Simulation summary

MnO [P4$_{2}$/mmc] by PBEsol (remark: not the ground state) -> magnetization M 1.60 μB/atom
MnFeNi$_{4}$Pd$_{2}$ [P$\bar{4}$m2] by r2SCAN -> magnetization M 1.33 μB/atom
Ba$_{2}$OsAlO$_{6}$ [Fm$\bar{3}$m] by LAK (remark: not the ground state; doubtful: a missing or small moment may come from starting with too little spin, or none) -> magnetization M 0.00 μB/atom
AgCrTe$_{2}$ [P$\bar{3}$m1] by PBEsol -> magnetization M 0.78 μB/atom
Mn2IrPd [P4/mmm] by optB86b-vdW -> magnetization M 0.00 μB/atom
Bi2RuAlO6 [R-3] by rSCAN -> magnetization M 0.10 μB/atom
Fe3Ni2 [C2/m], -2.4% biaxial strain in the (100) plane by PBEsol -> magnetization M 1.70 μB/atom; vs lab value: unstrained Fe0.6Ni0.4 (alloy, Fm-3m): saturation moment per atom = 1.78 μB (magnetisation)
FeCoMn$_{2}$ [Fm$\bar{3}$m] by PBE -> magnetization M 1.76 μB/atom
NiI2 [R-3m], at 3 GPa by rev-vdW-DF2 -> magnetization M 0.55 μB/atom
MoReSe$_{4}$ [P$\bar{6}$m2] by rev-vdW-DF2 -> magnetization M 0.06 μB/atom
Mn$_{4}$ZnO$_{8}$ [C2/m] by revPBE -> magnetization M 0.13 μB/atom
Ba2Fe2OS2F2 [I4/mmm], -2.4% uniaxial strain along [001] by PBE -> magnetization M 0.87 μB/atom